Simulation summary

- Ba2AgCoN2 (#47): DFT (r2SCAN) shear modulus 32 GPa, Young's modulus 84 GPa
- Cu2HgSiTe3S (#8), (001) surface plane: r²SCAN+rVV10 (remark: may be polar) surface energy 0.83 J/m²
- K2PaF7 (C2/c): DD-RSH-CAM with spin-orbit coupling calculated band gap 10.26 eV
- Sc5Se4S (R-3m): DFT (r2SCAN) energy of formation -1.86 eV per atom
- CsZn4P3 (#123): r²SCAN+rVV10 calculated band gap 0.38 eV
- Ti8Al (#63): DFT (r2SCAN) net moment 0.00 μB per atom
- Pr4As3Se (#65): DFT (r2SCAN) volume 28.1 Å³ per atom
- CdAl4As4Se (#160): Boltzmann equation in r²SCAN+rVV10 ratio of the best direction's lattice thermal conductivity to the worst's at 300 K by the Boltzmann equation in r2SCAN 3.92, lattice thermal conductivity in its worst direction at 300 K by the Boltzmann equation in r2SCAN 5.32 W/(m K), mean width of the phonons, as a share of their frequency, in r2SCAN with dispersion forces at 300 K 0.7 %, mean lattice thermal conductivity at 300 K by the Boltzmann equation in r2SCAN 15.70 W/(m K)
- Er4GaS2 (#63): DFT (r2SCAN) volume 22.9 Å³ per atom
- HfMn3 (#156): DFT (r2SCAN) density 9.16 g/cm³, energy above competing phases 36 meV/atom, cohesive energy 4.12 eV/atom, states at Fermi level 0.57 per eV per atom
- Cu4Zn3Ga2 (#166): DFT (r2SCAN) calculated band gap 0.00 eV
- Zr2TlN MAX phase: hybrid DFT (HSE06) energy of formation -1.10 eV per atom
- Ag2CdSiS4 (#121): hybrid DFT (HSE06) calculated band gap 2.11 eV [measured: Ag2CdSiS4 (Pmn21): band gap 2.56 eV (powder, diffuse reflectance)]
- hexagonal YInO3 (#185): DFT (r2SCAN) density 5.97 g/cm³, energy above competing phases 4 meV/atom, cohesive energy 5.87 eV/atom
- Ti3CuO (Cmcm): DFT (r2SCAN) resistivity at 300 K of a square wire 8 nm wide in r2SCAN, with any correction for spin-orbit coupling 53.2 μΩ cm, Drude lifetime of the electrons at 300 K in r2SCAN, with any correction for spin-orbit coupling 6.7 fs, phonon-limited resistivity at 77 K by Ziman's formula in r2SCAN, with any correction for spin-orbit coupling 13.38 μΩ cm, plasma energy in r2SCAN, with any correction for spin-orbit coupling 2.86 eV, rise of the phonon-limited resistivity with temperature at 300 K in r2SCAN, with any correction for spin-orbit coupling 0.373 % per K, ratio of the highest to the lowest resistivity by direction in r2SCAN, with any correction for spin-orbit coupling 4.68
- TiSnSi (#15): DFT (PBEsol) net moment 0.00 μB per atom